crystal  symmetry  system  theory  remark  result  experiment
orthorhombic MoP2  Cmc21, orthorhombic  -  r2SCAN meta-GGA  -  ΔH_f -0.6 eV per atom  -
AgTa3O8  Ibam  -  HSE06 hybrid DFT  -  computed direct band gap 3.71 eV  -
cubic Y4MgCu  F-43m, cubic  -  r2SCAN, from the Fermi surface  -  average Drude plasma frequency 1.13 eV  -
triclinic Cs4FeGa3S8  P1, triclinic  -  r2SCAN meta-GGA  without scattering by spins  a-axis lattice thermal conductivity at 300 K (r2SCAN, phonon BTE) 2.99 W/(m K); b-axis κ_l at T = 300 K obtained by solving the BTE with the r²SCAN functional 0.57 W/(m K); lattice thermal conductivity along the c axis at 300 K (BTE, r2SCAN) 0.52 W/(m K); average lattice thermal conductivity κ_L at 300 K without isotope scattering (Boltzmann transport equation, r2SCAN) 1.39 W/(m K); largest principal value of the r2SCAN BTE lattice thermal conductivity tensor at 300 K 2.99 W/(m K)  -
ZrVSi  P4/nmm  -  r2SCAN+D4  -  ρ_calc 5.81 g/cm3; decomposition energy (negative if stable) -64 meV atom⁻¹; Fermi-level density of states 0.42 per eV per atom  -
cubic Laves phase ZrCo2  -  -  r2SCAN meta-GGA  -  average volume per atom 14 A^3/atom  volume = 13.89 Å³/atom (diffraction)
CdZn3Se4  P-43m  -  full matrix elements in PBEsol, on HSE06's bands  -  electron mobility calculated with full electron–phonon matrix elements 790 cm² V⁻¹ s⁻¹; full-matrix-element hole mobility 60 cm² V⁻¹ s⁻¹  -
CaMgF4  C2/c  -  r2SCAN meta-GGA  without LO-TO splitting  ω_max(Γ) 499 1/cm  -
tetragonal Cs2Cu2TiSe4  P42/mcm, tetragonal  -  r2SCAN's bands fitted to HSE06's (with spin-orbit coupling)  -  signed HSE06+SOC energy gap of the underlying bands (negative = overlap) 2.23 eV  -
rhombohedral Ba3W2O9  R-3c, rhombohedral  -  r2SCANh  -  ε_inf 3.78; lowest optical phonon frequency ω_opt(Γ) 58 1/cm; maximum phonon frequency ω_max at Γ (with NAC) 884 1/cm  -
orthorhombic BaMg4Ag  Pmma, orthorhombic  (2 1 1) face  r2SCAN meta-GGA  -  vacuum work function 3.2 eV  -
rhombohedral PrAgAl2  R-3m, rhombohedral  (01-18) face  r2SCAN meta-GGA  -  vacuum work function 3.6 eV  -
orthorhombic Ti2Pt3  Cmcm, orthorhombic  -  r2SCAN meta-GGA  -  spin polarization of the current (negative for minority spin) 0.00 %; lowest plasma frequency ω_p along any direction 3.01 eV; ω_p (maximum over directions) 3.77 eV; electron mean free path–resistivity product λρ_0 16.0 10⁻¹⁶ Ω m²; ρ × λ (best axis) 13.2 10⁻¹⁶ Ω m²; resistivity times electron mean free path along the axis where the product is largest 19.7 10⁻¹⁶ Ω m²  -
wurtzite ZnTe  -  -  r2SCAN meta-GGA  -  ρ_calc 5.61 g/cm3; decomposition energy (negative if stable) 6 meV atom⁻¹; cohesive energy 2.43 eV per atom  ZnTe (ZnS type, F-43m): cohesive energy = 109 kcal/mol (atomization enthalpy at 298 K, thermochemical cycle); ZnTe (cubic, F-43m): density = 5.72 g/cm³ (298 K)
rhombohedral Sb8S3  R-3m, rhombohedral  (01-15) face  r2SCAN+D4  -  surface energy 0.5 J/m^2  -
rock-salt BaTe  -  -  HSE06 hybrid DFT  -  BTE-calculated a-axis lattice thermal conductivity κ_L at T = 300 K at the HSE06 level 7.38 W/(m K); lattice thermal conductivity κ_b at 300 K from HSE06 BTE calculations 7.38 W/(m K); BTE-predicted c-direction phonon thermal conductivity κ_ph at 300 K in HSE06 7.38 W/(m K); cutoff MFP giving half of the total lattice thermal conductivity at 300 K by the BTE with the HSE06 hybrid functional 34.2 nm; HSE06-BTE average κ_lat at 300 K with no isotope scattering 7.55 W/(m K); proportion of heat-carrying phonon scattering due to 4-phonon interactions at 300 K (Peierls-Boltzmann equation, HSE06 hybrid functional) 22.5 %  -